Ca2PdAu3Al2 (P3m1) by HSE06 => formation energy -0.7 eV per atom
Co5Al6 (Immm) by r2SCAN => longest center-to-vertex distance in the Al coordination polyhedron 2.932 angstrom
FeCo6Pt7 (C2/m) by EAM (force field) => G_VRH 64.83 GPa, E_Hill 178.0 GPa, Poisson's ratio (Voigt–Reuss–Hill average) 0.373, polycrystalline longitudinal elastic wave velocity vl 4.417 km/s, shear sound speed (polycrystalline) 1.991 km/s, Debye temperature from elastic constants 285.2 K
nickel thiogallate (NiGa2S4) (C2/m), (001) plane strained biaxially by -4.5% by GAM => magnetic moment per atom 0.0 μB/atom
LaAlSe2 (Cm), at p = 1.5 GPa by HSE06 => volume per atom 24 Å^3/atom
ordered RbTe0.75Se0.25 (Pm), +3% biaxial strain in (001), no Poisson relaxation by GLLB-SC => CBM effective mass 1.03 m_0
La2NiAlO6 (R-3), spins antiparallel between neighbouring (0001) planes by r2SCAN => magnetic moment per atom 0.0 μB/atom
V3CrC4 (P4/mmm) by HSEsol => incompressibility 369 GPa
Li5Ir6Al (Immm) by r2SCAN+SOC => DOS within ~0.4 eV of EF 0.806 states/eV per atom
SrSn2Se3 (Immm), -1.2% uniaxial strain parallel to [010] by r2SCAN => theoretical minimum direct band gap 0.904 eV
Rb2Al2As2O (C2/m) by r2SCAN => strong-absorption onset (α = 10 μm⁻¹) 3.240 eV, optical reflectance for 589 nm light 20.04 %, refractive index at 589 nm 2.621, extinction coefficient at 589 nm 0.000, refractive index at 193 nm 1.898, extinction coefficient at 193 nm 1.736
SrMgNiPdSi2 (Cm) by MS-PBEl => DOS within ~0.4 eV of EF 0.419 states/eV per atom
Pb5STe2Se2 (Imm2), +1.5% uniaxial strain parallel to [010] by HSE06 => theoretical E_gap 0.8 eV
Ag6ZnGa (P-6m2) by PBEsol (remark: doubtful: the k-mesh, or the interpolation on it, may be too coarse) => DOS within ~0.2 eV of EF 0.282 states/eV per atom
In4B3N2As5 (R3m) by WC => DOS within ~0.4 eV of EF 0.284 states/eV per atom
CeScSi (I4/mmm) by MACE-MPA-0 (machine-learned potential) => volume per atom 23 Å^3/atom [measured: volume = 24.26 Å³/atom (diffraction)]
Mn2CoIn (F-43m) by PBEsol (remark: doubtful) => unit-cell edge length a 5.963 angstrom, D_calc 8.885 g/cm3, mean NN distance 2.582 angstrom, minimum first-shell distance around Mn 2.582 angstrom, longest center-to-vertex distance in the Mn coordination polyhedron 2.582 angstrom [measured: a = 6.142 Å (polycrystal, powder XRD)]
Mg5ZnSSe5 (R3) by PET-OMAD-S (machine-learned potential) => incompressibility 50 GPa
Ti5Zn2 (C2/m) by PET-OMat-S (machine-learned potential) (remark: without LO-TO splitting) => highest Γ-point phonon frequency 269 1/cm
sulfurous anhydride (SO2) (Aea2), at p = 3 GPa by rev-vdW-DF2 => CBM effective mass 1.81 m_0
SnBiTe3 (P-31m) by rev-vdW-DF2 => formation energy -0.2 eV per atom
cubic antiperovskite Ca3GeO (Pm-3m), at p = 1 GPa by r2SCAN => strong-absorption onset (α = 10 μm⁻¹) 1.116 eV, optical reflectance for 589 nm light 34.38 %, refractive index at 589 nm 3.294, extinction coefficient at 589 nm 1.281, refractive index at 193 nm 1.093, extinction coefficient at 193 nm 1.474
Ag3AuHg2O8 (P-1), -1% uniaxial strain parallel to [100] by HSE06 => longest center-to-vertex distance in the Hg coordination polyhedron 2.592 angstrom, average lateral strain 0.364 %
C4H6AuF6N2P (Pa-3), +1% uniaxial strain parallel to [110] by r2SCAN+D3(BJ) (remark: doubtful) => CBM effective mass 1.98 m_0
KAuCdS2 (P2/c) by r2SCAN => volume per atom 26 Å^3/atom
Mn5Ge (P-62m) by r2SCAN => D_calc 8.836 g/cm3, mean NN distance 2.446 angstrom, unit-cell edge length a 4.285 angstrom, cell length c 4.104 angstrom, average distance from the Mn site to its 12 nearest neighbors 2.489 angstrom
Ca2Cu2PAs (P-6m2) by PET-MAD-S 1.6 (machine-learned potential) (remark: without LO-TO splitting) => highest Γ-point phonon frequency 259 1/cm
KBiHfTiO6 (F-43m) by r2SCAN (remark: doubtful) => directional harmonic mean hole mass ⟨1/mh*⟩⁻¹ 1.532 m_0
Al3N2As (I-4m2) by r2SCAN-L => theoretical E_gap 0.0 eV
MoSn4C5 (P3m1) by r2SCAN+rVV10 => formation energy 0.7 eV per atom
C10H4O2S4 (P-1) by HSE06+D3 => volume per atom 13 Å^3/atom [measured: volume = 12.97 Å³/atom (173 K, diffraction)]
Sr4MgZnSb4 (Cm), +1.5% biaxial strain in the (001) plane by evGW0@r2SCAN => theoretical minimum direct band gap 1.431 eV